First-principles data

2H-germanium by SevenNet-l3i5 (machine-learned potential) => cell volume per atom 23.9 Å3/atom; vs expt.: Ge (Fd-3m): volume = 22.63 Å³/atom (diffraction)